Calculated properties

Ta4RuCo7 (P2/m) | r2SCAN | magnetization M: 0.92 μB per atom
MnOsSe2 (P-4m2) | LDA | magnetization M: 0.45 μB per atom
C14H10Cl4FeO2S7 (P-1) | HSE06+D3(BJ) | magnetization M: 0.13 μB per atom
Ta2MnPd9 (P4/mmm) | HSE06 | magnetization M: 0.42 μB per atom
VFe2Ni5 (I4/mmm) | rev-vdW-DF2 (remark: doubtful) | magnetization M: 0.75 μB per atom
VGaF3 (Pm-3m), +2% biaxial strain in the (001) plane, other dimensions held | r²SCAN0 | magnetization M: 0.00 μB per atom
TiFeSi2 (Fm-3m), on the lattice of MnFeSi2 | HSE06 | magnetization M: 0.64 μB per atom
full-Heusler TiCo2Sn | PBEsol | magnetization M: 0.50 μB per atom; vs experiment: saturation moment per atom = 0.4925 μB (L2_1 Heusler, 5 K, SQUID magnetometry)
MnPd (P4/mmm), at 6 GPa | OFR2 (remark: not the ground state) | magnetization M: 2.21 μB per atom
Cr3MnSe8 (R-3m), -3% biaxial strain in the (0001) plane | rev-vdW-DF2 | magnetization M: 0.80 μB per atom
LaMn2GeSi (I4mm), +1% biaxial strain in the (001) plane | MS-PBEl | magnetization M: 0.86 μB per atom
NbCo3 (I4/mmm), at 6 GPa | LAK (remark: doubtful: the cell isn't fully relaxed) | magnetization M: 0.89 μB per atom; vs experiment: NbCo3 (C15, Fd-3m) at ambient pressure: saturation moment per atom = 0.128 μB